Computed values

Formula & Symmetry & System & Method & Volume [Å³ per atom] & expt. \\
\hline
SnNiIrZr & R3m & +2.4% axial strain in the [11-20] direction & PET-MAD-S 1.6 (machine-learned potential) & 16.7 & - \\
AlSiSbN4 & R3 & - & PET-MAD-S 1.6 (machine-learned potential) & 16.7 & - \\
TaPd2 & Immm & - & optB88-vdW & 15.9 & volume 15.36 Å³/atom (diffraction) \\
In4Y & P21/m & - & DFT-PBEsol & 24.2 & - \\
FeSi5 & I4/mcm & - & PET-OMat-S (machine-learned potential) & 13.2 & - \\
PbSi5 & Fmm2 & - & DFT-r2SCAN & 24.1 & - \\
Al3AgAs2Se2 & P-4m2 & - & DFT-PBEsol & 23.6 & - \\
TaTiGe2Si2 & F222 & - & vdW-DF3-opt2 & 15.1 & - \\
SnPb3Se2Te2 & P4/mmm & -0.75% axial strain in the [110] direction & DFT-PBEsol & 30.2 & - \\
Sn2Fe3 & R-3m & -3% biaxial strain parallel to (0001) & DFT-PBEsol & 14.8 & - \\
HgFeCd2Te4 & Pmm2 & +0.75% axial strain in the [010] direction & PET-OMat-S (machine-learned potential) & 34.5 & - \\
TlHgN3O6 & R3 & - & MACE-MPA-0 (machine-learned potential) & 15.4 & - \\